rock-salt LaP (Fm-3m) was studied in rVV10, where its average volume per atom equals 28.2 Å³/atom. As measured, LaP (Fm-3m) has a volume of 27.18 Å³/atom (diffraction). Within LAK, aluminium arsenide is found to have an average volume per atom of 23.5 Å³/atom. Experiment gives it a volume of 22.67 Å³/atom (diffraction). iridium trisilicide (P6₃mc, No. 186) was studied in MS2, where its average volume per atom equals 15.2 Å³/atom. Measurements on it find a volume of 13.57 Å³/atom (diffraction). Within MS2, rock salt strontium monoxide is found to have an average volume per atom of 17.1 Å³/atom. Experiment gives it a volume of 17.19 Å³/atom (298 K, diffraction).